PET-OMAD-S (machine-learned potential) gives Sc3YB2N6 [Cm] (-3% biaxial strain in the (100) plane) an energy relative to the unstrained cell of 16.04 meV/atom and a mean in-plane stress, positive in tension of -6.122 GPa.
PBE predicts that RbS4I [F-43m] has a formation energy of 0.35 eV/atom.
r2SCAN gives IrSn4 [Ccce] (+1.5% biaxial strain in the (001) plane) a volume of 23.7 Å³/atom. In the lab, unstrained IrSn4 (I41/acd) shows a volume of 22.66 Å³/atom (diffraction).
SevenNet-0 (machine-learned potential) gives stannite Cu2HgGeS4 a volume of 20.5 Å³/atom. Experiment gives Cu2HgGeS4 (I-42m) a volume of 19.84 Å³/atom (diffraction).